{"compound": "Ca2N", "space_group": "R-3m", "system": "-0.75% biaxial strain in the (0001) plane", "method": "PBEsol", "lowest optical phonon at the zone centre (negative if imaginary) [cm⁻¹]": 173.0}
{"compound": "V3S2", "space_group": "R32", "method": "PBE", "density of states within about 0.2 eV of the Fermi level [states/eV per atom]": 1.156}
{"compound": "L12 Au3Pd", "method": "LDA", "mean Fermi velocity [10⁵ m/s]": 9.431}
{"compound": "AlNiRuTa", "space_group": "P4mm, no. 99", "method": "SevenNet-0 (machine-learned potential)", "remark": "doubtful: it relaxed to a cell whose proportions differ from the given one's by over 8%", "elastic constant C44 [GPa]": 60.50, "Poisson's ratio (Hill average)": 0.355, "longitudinal speed of sound in a polycrystal [km/s]": 4.375, "transverse speed of sound in a polycrystal [km/s]": 2.072, "elastic Debye temperature [K]": 285.6}
{"compound": "Heusler TiNi2Ga", "space_group": "Fm-3m", "method": "PBEsol", "bulk modulus [GPa]": 186}
{"compound": "zinc-blende AlP", "space_group": "F-43m", "method": "PBE", "Poisson's ratio (Hill average)": 0.260, "longitudinal speed of sound in a polycrystal [km/s]": 7.942, "transverse speed of sound in a polycrystal [km/s]": 4.525, "elastic Debye temperature [K]": 543.9, "measured": "Debye temperature 687 K (300 K)"}
{"compound": "T2-Al2C2Mg", "system": "pressurized to 2 GPa", "method": "PBEsol", "lowest optical phonon at the zone centre (negative if imaginary) [cm⁻¹]": 230.0, "mean lattice thermal conductivity at 300 K [W/(m K)]": 19.55, "lattice thermal conductivity across the c axis at 300 K [W/(m K)]": 21.53, "lattice thermal conductivity along the c axis at 300 K [W/(m K)]": 15.58, "mean lattice thermal conductivity at 300 K with a single isotope of each element [W/(m K)]": 20.11}
{"compound": "delafossite AgInO2", "system": "+3.6% (0001) biaxial strain", "method": "PBEsol", "remark": "doubtful: the gap is so narrow that the bands may be inverted", "hole mass (harmonic mean over directions) [m_e]": 1.808}
{"compound": "LaScO3", "space_group": "P-6m2", "method": "LDA", "elastic constant C13 [GPa]": 59.60, "elastic constant C33 [GPa]": 359.4, "elastic constant C44 [GPa]": 29.33, "Poisson's ratio (Hill average)": 0.355, "longitudinal speed of sound in a polycrystal [km/s]": 6.429, "transverse speed of sound in a polycrystal [km/s]": 3.052}
{"compound": "rock-salt MgO", "system": "shear strain of +4.5% between the [110] and [001] directions", "method": "PBE", "theoretical smallest direct gap [eV]": 4.313, "measured": "unstrained MgO (Fm-3m): band gap 7.8 eV"}
{"compound": "cubic perovskite CsF3Hg", "method": "PBE", "remark": "doubtful", "hole mass (harmonic mean over directions) [m_e]": 0.805}
{"compound": "Sr4TeSe3", "space_group": "Pm-3m", "method": "PBEsol", "birefringence (extraordinary less ordinary index)": 0.000}
{"compound": "GeSbTi", "space_group": "P4/nmm, no. 129", "method": "rev-vdW-DF2", "volume [Å³/atom]": 19.5, "measured": "volume 18.76 Å³/atom (295 K, diffraction)"}
{"compound": "SrAl2Ge2", "space_group": "P-3m1", "method": "PBEsol", "remark": "doubtful", "resistivity at 300 K [μΩ cm]": 69.2}
{"compound": "InN2Sc", "space_group": "R-3m, no. 166", "method": "PBEsol", "elastic constant C13 [GPa]": 102.3, "elastic constant C33 [GPa]": 358.9, "elastic constant C44 [GPa]": 86.00, "Poisson's ratio (Hill average)": 0.263, "longitudinal speed of sound in a polycrystal [km/s]": 7.230, "transverse speed of sound in a polycrystal [km/s]": 4.099}
{"compound": "SiW3", "space_group": "Pm-3n, no. 223", "system": "with the lattice vectors of Cr3Si", "method": "LDA", "density of states within about 0.2 eV of the Fermi level [states/eV per atom]": 0.313}
{"compound": "fcc Ca", "space_group": "Fm-3m, no. 225", "system": "+2% (111) biaxial strain", "method": "PBEsol", "density of states within about 0.2 eV of the Fermi level [states/eV per atom]": 1.296, "mean Fermi velocity [10⁵ m/s]": 3.781, "Drude plasma energy (along c) [eV]": 3.669, "resistivity times mean free path, ρλ (mean over directions) [10⁻¹⁶ Ω m²]": 13.89, "resistivity times mean free path, ρλ (in the basal plane) [10⁻¹⁶ Ω m²]": 13.12, "resistivity times mean free path, ρλ (along c) [10⁻¹⁶ Ω m²]": 15.73}
{"compound": "ScGaPAs", "space_group": "R3m", "system": "on the lattice of InGaPAs", "method": "PBEsol", "bulk modulus [GPa]": 68}
{"compound": "AlInP2", "space_group": "P3m1, no. 156", "system": "+1.6% biaxial (0001) strain at constant perpendicular cell length", "method": "MACE-MPA-0 (machine-learned potential)", "energy relative to the unstrained cell [meV/atom]": 7.307, "mean in-plane stress, positive in tension [GPa]": 3.003}
{"compound": "rutile SnO2", "space_group": "P42/mnm", "system": "-1% biaxial strain in the (001) plane", "method": "PBEsol", "remark": "without LO-TO splitting", "highest zone-center phonon [cm-1]": 752, "measured": "unstrained SnO2 (P42/mnm): highest zone-centre phonon 781 cm⁻¹ (Raman)"}
{"compound": "AlAsBN", "space_group": "R3m, no. 160", "system": "pressurized to 2 GPa", "method": "PET-OMat-S (machine-learned potential)", "volume [Å³/atom]": 12.5}
{"compound": "InGa2Sb3", "space_group": "I-4m2", "method": "PBEsol", "volume [Å³/atom]": 30.5}
{"compound": "AsSr", "space_group": "P-62m, no. 189", "method": "PET-OMAD-S (machine-learned potential)", "bulk modulus [GPa]": 41}
{"compound": "B19 CdMg", "method": "LDA", "density of states within about 0.4 eV of the Fermi level [states/eV per atom]": 0.281}